DFT results

| crystal | space group | system | functional | remark | result | observed |
|---|---|---|---|---|---|---|
| rutile TiO2 with 2 Zr for Ti in 8 formula units | - | one quasi-random cell, stress-free, space group P1, the ideal rutile cell's axes a ≤ b | DFT (LDA) | not checked against measurements | lattice constant a 4.623 Å; lattice constant b 4.623 Å; c-axis lattice constant 2.997 Å; volume per formula unit 32.03 Å3; largest departure of a unit-cell angle from 90° 0.1 ° | - |
| Si-substituted wurtzite AlN (cation-site fraction 6.25%) with compensating cation vacancies (cation-site fraction 2.08%) | - | stress-free, one quasi-random Al44Si3N48 cell | r²SCAN+rVV10 | not checked against measurements | a 3.095 Å; c-axis lattice parameter 4.966 Å | - |
| Pca21-phase ZrO2 doped with 6.25% Gd and 3.12% Ti (cation-site basis) and containing 1.56% compensating O vacancies (O-site basis) | - | stress-free, one quasi-random Zr29Gd2TiO63 cell | r²SCAN+rVV10 | not checked against measurements | a 5.270 Å; b 5.088 Å; c-axis lattice parameter 5.112 Å | - |
| Ca-Ta codoped zincblende GaN with 33.3% and 16.7% of the cations replaced, respectively | - | stress-free, one quasi-random Ga24Ca16Ta8N48 cell | DFT (r2SCAN) | not checked against measurements | a 4.809 Å | - |
| layered hexagonal Al0.67Sc0.33N alloyed with Lu (12.5% of the cation sublattice), flat layers imposed | - | stress-free, one quasi-random Al26Sc16Lu6N48 cell | r²SCAN+rVV10 | not checked against measurements | a 3.498 Å; c-axis lattice parameter 4.390 Å | - |
| cubic Cu2GeLi | Fm-3m | - | DFT-PBEsol | - | lattice constant a 5.8055 Å | a = 5.892 Å (diffraction) |
| Sr-Sn codoped zincblende AlN with 16.7% and 16.7% of the cations replaced, respectively | - | stress-free, one quasi-random Al32Sr8Sn8N48 cell | r²SCAN+rVV10 | not checked against measurements | a 4.642 Å | - |
| wurtzite AlN doped with 8.33% La on the cation sites | - | (0001) film at -2% biaxial strain, one quasi-random Al44La4N48 cell | DFT-PBEsol | not checked against measurements | a 3.123 Å; c-axis lattice parameter 5.147 Å | - |